DFT results

[DFT-LDA] monoclinic Al₂NP(0 1 0) surface [Cm, monoclinic], 3.5 Å thick film: ionization potential = 6.1 eV
[HSE06+D3(BJ)] trigonal PoSbBr [P3m1, trigonal], two-dimensional structure, 1-layer (remark: doubtful): ionization potential = 6.7 eV
[hybrid DFT (HSE06)] monoclinic Ag₅F₃Br₂(1 0 0) surface [C2/m, monoclinic], 10.3 Å thick film: ionization potential = 6.6 eV
[hybrid DFT (HSE06)] KTlCdSnTe4 [I222], (010) surface, 12.6 Å film: ionization potential = 6.0 eV
[BEEF-vdW] orthorhombic ScSbTe₃(0 1 0) surface [Pnma, orthorhombic], 6.3 Å thick film: ionization potential = 5.3 eV
[DFT (PBEsol)] TaO2 [P21/c], (010) surface, 4.8 Å film: ionization potential = 4.9 eV
[PBEsol+D3] Ga2Al2NP3 [P3m1], (11-20) surface, 7.3 Å film: ionization potential = 5.4 eV
[rev-vdW-DF2] GaSe [C2/m], sheet, 2 layers: ionization potential = 5.7 eV [experiment: GaSe (P-6m2): ionisation energy = 5.4 eV (ultraviolet photoemission in ultrahigh vacuum)]
[r2SCAN+rVV10] zirconium nitride chloride (ZrNCl), two-dimensional structure: ionization potential = 6.8 eV
[r2SCAN+D3(BJ)] monoclinic arsenic(III) oxide (As₂O₃) [P2₁, monoclinic], two-dimensional structure, 2 layers thick (remark: doubtful): ionization potential = 6.2 eV
[r2SCAN+D4] B4 magnesium sulfide(112̄0) surface, 14.1 Å thick film: ionization potential = 6.8 eV
[hybrid DFT (HSE06)] orthorhombic AlIn₂NP₂(0 1 0) surface [Imm2, orthorhombic], 7.9 Å thick film: ionization potential = 4.9 eV
[DFT (r2SCAN)] trigonal Pd₂ZrO₆(112̄0) surface [P3̄1m, trigonal], 10.2 Å thick film: ionization potential = 6.9 eV
[hybrid DFT (HSE06)] ScBi2S4Cl [C2/m], (010) surface, 7.8 Å film: ionization potential = 6.9 eV
[rVV10] monoclinic AlInCl₆ [C2, monoclinic], two-dimensional structure, 4 layers thick: ionization potential = 7.9 eV
[r2SCAN+D3(BJ)] W3MoS7Se [Pm], sheet, 2 layers (remark: doubtful): ionization potential = 5.2 eV